DFT results

NaCl-type NaBr by r2SCAN+rVV10 => density ρ 3.33 g/cm^3, ΔE vs. competing phases -456 meV per atom, atomisation energy per atom 3.11 eV atom⁻¹ [experiment: density 3.2 g/cm³ (single crystal, 293 K), cohesive energy 581 kJ/mol, or 3.01 eV per atom (heats of formation)]
AlSi3C3N in Pm by HSE06 hybrid DFT => calculated band-gap energy 3.56 eV
Ag₂GeS₃ in Cmc2₁, orthorhombic by HSE06+D3 => volume per atom 21.5 Å³/atom [experiment: volume 22.06 Å³/atom (diffraction)]
Hf₃O₃N₂ in Cmcm, orthorhombic by HSE06+D3 => heat of formation -2.84 eV atom⁻¹
hafnium molybdenum nitride (HfMoN) in P4/nmm, tetragonal by r2SCAN meta-GGA => net magnetic moment μ 0.00 Bohr magnetons per atom
Ce₂Tc intermetallic in Pnma, orthorhombic by r2SCAN meta-GGA (remark: the magnetic order is undecided) => net magnetic moment μ 0.35 Bohr magnetons per atom
Mg2B2O5 in P21/c by Boltzmann equation in the hybrid HSE06 => HSE06 BTE fraction of phonon thermal conductivity arising from intermode tunneling at 300 K 9.33 %, ratio of largest to smallest principal lattice thermal conductivity at 300 K from the phonon Boltzmann equation at the HSE06 level 1.51, phonon thermal conductivity κph in the direction where it is lowest, from the Boltzmann equation with HSE06 at 300 K 5.89 W m-1 K-1, mean relative phonon linewidth at 300 K (BTE, HSE06) 1.45 %, HSE06 lattice thermal conductivity κ_lat at 300 K, averaged over x, y and z 7.57 W m-1 K-1
Sc₆Se₅S in C2/m, monoclinic by r2SCAN meta-GGA => mean absorption cross section per unit volume of a small sphere in water at wavelengths from 400 to 700 nm 30.4 μm² per μm³